LiLaRhSb (space group F$\bar{4}$3m, #216) by DFT-PBEsol → atomic volume 19 Å³/atom
Ba$_{5}$P$_{4}$ (space group Cmce, #64), +1.5% (001) biaxial strain by vdW-DF2 → atomic volume 36 Å³/atom; vs experimental value: unstrained Ba5P4 (Pnma): volume 32.10 Å³/atom (diffraction)
ordered Sr$_{0.25}$Ca$_{0.75}$S (space group P4/mmm, #123) by vdW-DF2 → atomic volume 26 Å³/atom
ordered Cd$_{0.25}$Zn$_{0.75}$O (space group Amm2, #38) by DFT-PBEsol → atomic volume 13 Å³/atom
Ba10SrLa (space group I4/mmm) by DFT-HSE06 → atomic volume 63 Å³/atom
Na$_{2}$LaScSeS$_{3}$ (space group Pm, #6), +1% (010) biaxial strain by r²SCAN50 → atomic volume 24 Å³/atom
ordered LiTe$_{0.75}$S$_{0.25}$ (space group P1, #1) by DFT-r2SCAN → atomic volume 25 Å³/atom
In$_{2}$Y$_{6}$Ga$_{3}$Si (space group I4mm, #107) by r²SCAN+SOC → atomic volume 24 Å³/atom
MgSnTe$_{2}$ (space group R$\bar{3}$m, #166), at a pressure of 0.5 GPa by DFT-r2SCAN → atomic volume 29 Å³/atom
zinc fluosilicate (space group Fm$\bar{3}$m, #225) by DFT-HSE06 → atomic volume 13 Å³/atom
Cs$_{2}$KLa$_{3}$Te$_{6}$ (space group C2/m, #12) by PET-MAD-S 1.6 (machine-learned potential) → atomic volume 42 Å³/atom
TiVN$_{2}$ (space group C2/m, #12) by SevenNet-0 (machine-learned potential) → atomic volume 9 Å³/atom
burnt lime (space group F$\bar{4}$3m, #216) by DFT-r2SCAN → atomic volume 18 Å³/atom; vs experimental value: CaO (Fm-3m): volume 13.92 Å³/atom (298 K, diffraction)
ordered PbSbO$_{2}$Br$_{0.5}$Cl$_{0.5}$ (space group Amm2, #38), -0.8% uniaxial deformation along [001] by DFT-PBEsol → atomic volume 19 Å³/atom
ordered Sb$_{2}$Te$_{0.75}$S$_{2.25}$ (space group Pm, #6) by rVV10 → atomic volume 28 Å³/atom
NbZr$_{2}$TiN$_{2}$ (space group Amm2, #38) by SevenNet-0 (machine-learned potential) → atomic volume 15 Å³/atom
NaRbK$_{2}$OI$_{2}$ (space group I4mm, #107) by DFT-r2SCAN → atomic volume 34 Å³/atom
2H-copper aluminum dioxide, -3% uniaxial deformation along [1$\bar{1}$00] by rigid-ion Morse (force field) → atomic volume 10 Å³/atom; vs experimental value: unstrained CuAlO2 (P63/mmc): volume 9.99 Å³/atom (diffraction)
Sr2SCl2 (space group P-3m1) by HSE06+D3 → atomic volume 30 Å³/atom
hafnium(IV) oxide (space group Pca2$_{1}$, #29), +0.5% uniaxial deformation along [100] by DFT-r2SCAN → atomic volume 11 Å³/atom; vs experimental value: unstrained HfO2 (P21/c): volume 11.53 Å³/atom (diffraction)
MgTi$_{3}$N (space group Pm$\bar{3}$m, #221) by DFT-PBEsol → atomic volume 14 Å³/atom
NbPd$_{2}$ (space group Immm, #71), at a pressure of 4 GPa by PET-OMat-S (machine-learned potential) → atomic volume 16 Å³/atom
NbAuLi (space group Cmme, #67) by DFT-r2SCAN → atomic volume 17 Å³/atom
magnesium molybdate (space group P2$_{1}$/c, #14) by DFT (LDA) → atomic volume 26 Å³/atom; vs experimental value: MgMoO4 (C2/m): volume 13.23 Å³/atom (293 K, diffraction)
YAuInGa$_{4}$ (space group P4/mmm, #123) by SevenNet-0 (machine-learned potential) → atomic volume 21 Å³/atom
In$_{3}$As$_{2}$Sb (space group P31m, #157) by DFT-r2SCAN → atomic volume 31 Å³/atom
η-Mn3N2 (space group I4/mmm), -2.4% uniaxial strain along [001] by r²SCAN+rVV10 → atomic volume 10 Å³/atom
HgP2 (space group P63/mmc), at 4 GPa by HSE06+D3(BJ) → atomic volume 19 Å³/atom
tantalum digermanide (space group P6$_{2}$22, #180), at a pressure of 15 GPa by TM → atomic volume 15 Å³/atom; vs experimental value: TaGe2 (P6222) at ambient pressure: volume 15.79 Å³/atom (diffraction)
CuCNS (space group P63mc), -0.5% biaxial strain in the (10-10) plane by DFT-r2SCAN → atomic volume 17 Å³/atom; vs experimental value: unstrained CuCNS (Pbca): volume 16.53 Å³/atom (diffraction)
Sr$_{2}$CaGaN$_{3}$ (space group P4/mmm, #123) by DFT-HSE06 → atomic volume 19 Å³/atom
PbBiO$_{2}$F (space group P2$_{1}$/m, #11) by r²SCANh → atomic volume 18 Å³/atom